compound  symmetry  system  experiment  functional  remark  result
Pb2FeNbO6  P4/mmm  +0.8% axial strain in the [001] direction  -  PET-OMat-S (machine-learned potential)  -  strain energy per atom 0.464 meV per atom; axial stress under uniaxial loading (tensile positive) 1.419 GPa
HgZnTe2  R3m  -  -  AM05  without LO-TO splitting  highest Γ-point phonon frequency 190 cm^-1
IrCuAl  F-43m  -  -  RPBE  -  ΔEf 0.04 eV per atom
SiGe  Pm  -1% uniaxial strain along [001]  -  DFT-PBEsol  -  lattice constant a 6.792 Å; unit-cell edge length b 3.945 Å; c-axis lattice parameter 6.731 Å; mass per unit volume 3.922 g cm⁻³; avg. NN distance rNN 2.380 Å; shortest Si nearest-neighbour distance 2.358 Å
MnFeCoNi5  Pmm2  +1.2% biaxial strain in the (001) plane  -  PET-OMat-S (machine-learned potential)  -  mean atomic volume 11.2 Å³ per atom
γ-iron  -  -  ordered moment = 0.7 μB (γ, for Fe, neutron diffraction)  DFT-r2SCAN  not the ground state  average DOS within approximately ±0.2 eV of the Fermi level 0.790 states/eV per atom; Fermi-surface average of vF 4.481 10⁵ m/s; spin polarization around the Fermi energy -66.93 %; maximum spin magnetic moment on a single atom 2.905 μB
HfSnTe4  I-4  -  -  PBE0@PBE  -  theoretical band gap Eg 1.56 eV
Mg3SeTe2  P3m1  +1% equibiaxial strain in (0001)  -  DFT (LDA)  -  strain energy per atom 1.477 meV per atom; average in-plane stress (tensile positive) 0.726 GPa
kalsilite KAlSiO4  P31c  -  -  DFT-PBEsol  -  effective mass of electrons 0.48 m_0
KLaZr2O6  I-42m  -3.6% biaxial strain in (001), no Poisson relaxation  -  HSE06@PBE  doubtful: the pseudopotential, basis or grid may have caused an error  theoretical minimum direct band gap 6.019 eV
Ge7Si3  R3m  -  -  DFT-PBEsol  doubtful: the gap is so narrow that the bands may be inverted  orientationally averaged effective hole mass (harmonic average) 0.064 m_0
wurtzite indium(III) arsenide  P63mc  -  InAs (P63mc): highest zone-centre phonon = 217.2 cm⁻¹ (nanostructure, 78 K, Raman scattering)  DFT-r2SCAN  without LO-TO splitting  highest Γ-point phonon frequency 212 cm^-1
tetragonal TlInTe2  I4/mcm  -  -  DFT (LDA)  doubtful: it includes the strain energy of another functional's geometry  ΔEf -0.26 eV per atom
Sn2SiGe3  P3m1  -  -  PET-OMAD-S (machine-learned potential)  -  lowest zone-center optical phonon frequency (negative if imaginary) 29.21 cm^-1
As2ScB3N6  P3m1  at p = 8 GPa  -  PBE+D3(BJ)  -  mean atomic volume 9.9 Å³ per atom
V4FeS8  F-43m  -  -  DFT-r2SCAN  -  mass per unit volume 3.695 g cm⁻³; avg. NN distance rNN 2.301 Å; lattice constant a 9.753 Å; Fe-site bond length averaged over the 4 nearest neighbours 2.275 Å
cubic BTO  -  +1.2% equibiaxial strain in (111)  unstrained BaTiO3 (Pm-3m): volume = 12.89 Å³/atom (diffraction)  DFT-PBE  -  mean atomic volume 13.3 Å³ per atom
FeB-type TiSi  Pnma  -1.2% uniaxial strain along [100]  -  DFT (LDA)  -  mean atomic volume 14.1 Å³ per atom
rock-salt tantalum monocarbide  Fm-3m  -  volume = 11.04 Å³/atom (diffraction)  optB88-vdW  -  mean atomic volume 11.1 Å³ per atom
InAlSn4P2  P-6m2  -  -  SevenNet-0 (machine-learned potential)  -  shear modulus (VRH average) 12.25 GPa; VRH-averaged elastic modulus E 33.21 GPa; second-order elastic constant C11 52.97 GPa; second-order elastic constant C12 34.27 GPa; second-order elastic constant C13 30.50 GPa; second-order elastic constant C33 49.64 GPa
Ge3Si3N8  C2  +0.5% axial strain in the [100] direction  -  PET-MAD-S 1.6 (machine-learned potential)  -  mean atomic volume 10.4 Å³ per atom
Li2LuCl5  I4/m  -0.75% axial strain in the [110] direction  -  WC  -  mean atomic volume 22.5 Å³ per atom
HfTi2VO8  Pm  +2.4% axial strain in the [100] direction  -  HSEsol  -  maximum spin magnetic moment on a single atom 0.785 μB
InPS4  I-4  -1% biaxial strain in the (001) plane  -  DFT-PBE  -  strain along the (001) plane normal 1.041 %
NiFe  P4mm  initial space group Cmm2  NiFe (P4/mmm): volume = 11.49 Å³/atom (diffraction)  PET-OMat-S (machine-learned potential)  -  mean atomic volume 11.2 Å³ per atom
Sr2ZrTiO6  Pmm2  at p = 2 GPa  -  GLLB-SC  -  theoretical minimum direct band gap 4.846 eV
α-chromium(III) oxide  -  -0.5% equibiaxial strain in (11-20)  unstrained Cr2O3 (R-3c): volume = 9.64 Å³/atom (diffraction)  DFT-PBEsol  -  mean atomic volume 9.3 Å³ per atom
SnGeSb4Se8  -  2D form  -  DFT (LDA)  -  effective mass of electrons 0.12 m_0
La2FeAlO6  P4/mmm  -  -  DFT-PBE  doubtful  maximum spin magnetic moment on a single atom 2.117 μB
ScNb2VB4  P1  ordered, space group P1, 50% unlike pairs  -  SevenNet-0 (machine-learned potential)  -  total-energy difference E − E(ordered Amm2) -6.064 meV per atom
Hf4ZrN5  I4/mmm  +2% equibiaxial strain in (001)  -  DFT-r2SCAN  -  mean atomic volume 12.0 Å³ per atom
Pb3Ge3WO12  R3  -  -  DFT-PBE  doubtful  effective mass of electrons 2.65 m_0